First-principles data

In experiments on Fe2Ni (alloy, Fm-3m), the bulk modulus is 101.6 GPa (298 K, adiabatic). When Fe2Ni intermetallic (I4/mmm) is calculated with DFT (r2SCAN), the bulk elastic modulus is 181 GPa.

We ran r2SCAN+rVV10 on Rh3AgAs2Se6 (P1) and found that its bulk elastic modulus is 118 GPa.

When the indium aluminum oxide InAl3O6 (Pna21) is calculated with DFT (r2SCAN), the bulk elastic modulus is 170 GPa.

We ran DFT (r2SCAN) on Ta2Ni4Ir (C2/m) and found that its bulk elastic modulus is 251 GPa.

We ran DFT (r2SCAN) on Nb2Ti3C3N2 (P63mc) and found that its bulk elastic modulus is 291 GPa.

We ran DFT (r2SCAN) on the yttrium thorium boride YThB5 (C2/c) and found that its bulk elastic modulus is 134 GPa.

When the nickel manganese oxide Ni3MnO4 (Cmmm) is calculated with r2SCAN+U, the bulk elastic modulus is 198 GPa.

When the magnesium scandium zirconium nitride MgSc3Zr2N6 (C2/m) is calculated with DFT (r2SCAN), the bulk elastic modulus is 218 GPa.

When GeN2 (Pa-3) is measured, the bulk modulus is 284 GPa. We ran DFT (r2SCAN) on pyrite-type GeN2 and found that its bulk elastic modulus is 274 GPa.

We ran DFT (r2SCAN) on InSiSe (R-3m) and found that its bulk elastic modulus is 25 GPa.

We ran DFT (LDA) on the lanthanum ruthenium rhodium silicide LaRuRh2Si2 (Imma) and found that its bulk elastic modulus is 191 GPa.

We ran DFT (r2SCAN) on the palladium cadmium arsenide PdCdAs (I4/mmm) and found that its bulk elastic modulus is 95 GPa.